Within r²SCAN, Ru₂AgCu₃ (Amm2) (at 1.5 GPa) is found to have a lowest optical phonon at the zone centre (negative if imaginary) of 56.51 cm⁻¹.
Within r²SCAN, BaIn₂AgZn (I4mm) (on the lattice of BaMg2AgZn) is found to have a lowest optical phonon at the zone centre (negative if imaginary) of 71.73 cm⁻¹.
α-gallium oxide was studied in HSE06+BSE, where its refractive index at 589 nm with excitons equals 2.039. Experiment gives Ga2O3 (R-3c) a refractive index of 2.01 (film, 269 nm, at 633 nm, spectroscopic ellipsometry).
Within rVV10, WMo₂S₂Se₄ (Cm) (-1.2% uniaxial strain along [010]) is found to have a lowest optical phonon at the zone centre (negative if imaginary) of 89.45 cm⁻¹.